- Ca4C3 (P6/mmm): r²SCAN density ρ 1.68 g/cm^3, energy above the lowest-energy combination of other phases 270 meV/atom, E_coh 4.38 eV/atom, electronic density of states at the Fermi level N(E_F) 0.40 per eV per atom
- GeIrLi2O6 (Pnn2): r²SCAN energetic preference for ferromagnetism over the lowest-lying alternative ordering -83 meV per magnetic atom
- CuO3Si (Pnma): r2SCAN+U volume per atom 11.7 A^3/atom; vs measured: CuO3Si (R-3): volume 15.50 Å³/atom (diffraction)
- MnFe6(PO4)8 (Pm): r2SCAN+U formation energy -2.08 eV/atom